Calculated properties

* zinc selenide (ZnSe), (1 1 0) surface plane, 11.9 Å thick layer: PBE electron affinity (EA) 3.86 eV [measured: electron affinity 4.12 eV ((110) face, photoemission ionisation energy minus band gap)]
* ordered AlP₀.₅As₀.₅ (space group R3m, No. 160), (112̄0) surface plane, 7.9 Å thick layer: HSE06@PBE IP 5.95 eV
* ZrTa₂HfSi₄ (space group Pmm2, No. 25), neutral Va_{Hf} center, supercell size: 32 atoms: r2SCAN electronic density of states near the Fermi level (within about 0.4 eV) 0.495 states/eV per atom
* Al₂RuNb (space group I4̄m2, No. 119): PET-OMAD-S (machine-learned potential) stiffness matrix element C44 47.69 GPa, Hill-averaged Poisson ratio 0.352, longitudinal sound speed in the polycrystalline material 5.917 km/s, transverse sound velocity vt of the polycrystalline aggregate 2.827 km/s, θD from the mean sound velocity 383.9 K
* Sb2S3 (space group C2/m), sheet, 1 layer: PBE+D3(BJ) energy of cleavage 0.31 J/m^2
* rock salt cesium iodide: PBEsol enthalpy of formation -1.72 eV/atom [measured: CsI (Pm-3m): formation enthalpy -337 kJ/mol (298 K)]
* Ga₃AsSb₂ (space group Imm2, No. 44), (1 0 0) surface plane, 6.4 Å thick layer: PBE IP 4.75 eV
* cubic Laves phase W₂Hf, Sc_{Hf} center, 1 out of 8: r2SCAN substitution energy E_sub 0.71 eV